DFT results

HgZnS2 (space group R3m) | DFT (LDA) | average volume per atom 21.0 Å³/atom
ordered W0.25Mo0.75S2 (space group Imm2, orthorhombic), ε_biax = -0.5% in the (010) plane | optB88-vdW | average volume per atom 18.5 Å³/atom
NiRu3 (space group Pmmm, orthorhombic), at 7.5 GPa | PET-OMat-S (machine-learned potential) | average volume per atom 12.8 Å³/atom
SnZnSeTe (space group R3m, rhombohedral) | SevenNet-l3i5 (machine-learned potential) (remark: doubtful: it relaxed to a cell whose proportions differ from the given one's by over 8%) | average volume per atom 29.2 Å³/atom
ordered MnS0.5Te0.5 (space group Pm, monoclinic), uniaxial strain ε = +1.5% along [100] | DFT-PBEsol | average volume per atom 21.9 Å³/atom
wurtzite InAs (space group P6_3mc, hexagonal) | PET-OMAD-S (machine-learned potential) | average volume per atom 28.3 Å³/atom [experimental value: InAs (F-43m): volume = 27.79 Å³/atom (diffraction)]
ordered Hf0.5Ti0.5VO4 (space group Cm, monoclinic), ε_biax = +2.4% in the (010) plane | PET-OMat-S (machine-learned potential) | average volume per atom 12.8 Å³/atom
Cs3LaBr6 (space group Fm-3m) | DFT-PBEsol | average volume per atom 48.5 Å³/atom
ZrSiO4 (space group F-43m), at 5 GPa | DFT-PBE | average volume per atom 22.7 Å³/atom [experimental value: ZrSiO4 (I41/amd) at ambient pressure: volume = 10.91 Å³/atom (diffraction)]
Nb2TaZr2N5 (space group R3m, rhombohedral), ε_biax = -0.75% in the (0001) plane | DFT-PBEsol | average volume per atom 10.9 Å³/atom
CSi5 (space group I-4m2, tetragonal) | GFN1-xTB (tight binding) | average volume per atom 17.9 Å³/atom
L21 SnCuNi2 | MACE-MPA-0 (machine-learned potential) | average volume per atom 13.3 Å³/atom [experimental value: volume = 13.05 Å³/atom (diffraction)]
D019 InTi3 (space group P6_3/mmc, hexagonal) | DFT-PBEsol | average volume per atom 17.5 Å³/atom
1T-TiTe2 | PBE+D3(BJ) | average volume per atom 25.1 Å³/atom [experimental value: volume = 26.76 Å³/atom (diffraction)]
wurtzite ZnSe (space group P63mc) | DFT-PBEsol | average volume per atom 22.4 Å³/atom [experimental value: volume = 22.39 Å³/atom (diffraction)]
GaMn2CrN (space group P4/mmm, tetragonal), ε_biax = -1% in the (001) plane | DFT (LDA) | average volume per atom 10.1 Å³/atom
ordered Sn0.125Si0.875C (space group P3m1, trigonal), uniaxial strain ε = -1% along [0001] | PBE+D3 | average volume per atom 11.0 Å³/atom
W6Nb (space group Fmmm, orthorhombic) | GFN1-xTB (tight binding) | average volume per atom 16.9 Å³/atom
Ga2O3 (space group Ia-3) | PET-OMAD-S (machine-learned potential) | average volume per atom 10.0 Å³/atom [experimental value: Ga2O3 (C2/m): volume = 10.44 Å³/atom (273 K, diffraction)]
NiFe3B4 (space group Imm2, orthorhombic), ε_biax = +1.2% in the (010) plane | DFT-PBEsol | average volume per atom 7.9 Å³/atom
ordered Hf0.25Zr0.75S2 (space group I-42m, tetragonal), at 0.5 GPa | DFT-PBE | average volume per atom 20.8 Å³/atom
NbHfO4 (space group P-4m2, tetragonal), uniaxial strain ε = -3% along [100] | MACE-MPA-0 (machine-learned potential) | average volume per atom 11.0 Å³/atom
ordered In0.8Al0.2P0.2As0.8 (space group Cm, monoclinic) | PET-OMAD-S (machine-learned potential) | average volume per atom 26.4 Å³/atom
VTa3Se10 (space group Cm, monoclinic) | DFT-PBE | average volume per atom 29.3 Å³/atom
In4NPAs2 (space group Cm), +2% biaxial strain in the (001) plane | PET-MAD-S 1.6 (machine-learned potential) | average volume per atom 24.4 Å³/atom
B2 CoTi | DFT-PBE (remark: doubtful) | average volume per atom 13.1 Å³/atom
ordered Ta0.5Nb1.5CN (space group I4/mmm, tetragonal) | PET-OMat-S (machine-learned potential) | average volume per atom 11.2 Å³/atom
rocksalt NaCl (space group Fm-3m, cubic) | RPBE | average volume per atom 25.1 Å³/atom [experimental value: volume = 22.43 Å³/atom (298 K, diffraction)]
cubic TiBaO3 | SCAN | average volume per atom 12.8 Å³/atom [experimental value: volume = 12.87 Å³/atom (diffraction)]
ordered InAl0.5Ga0.5O3 (space group R3, rhombohedral), ε_biax = +2% in the (0001) plane | DFT-PBEsol | average volume per atom 10.9 Å³/atom
rocksalt AgBr | r2SCAN+D3(BJ) | average volume per atom 23.8 Å³/atom [experimental value: volume = 24.04 Å³/atom (diffraction)]
IrCoRuSi6 (space group I4mm, tetragonal) | PET-OMat-S (machine-learned potential) | average volume per atom 14.6 Å³/atom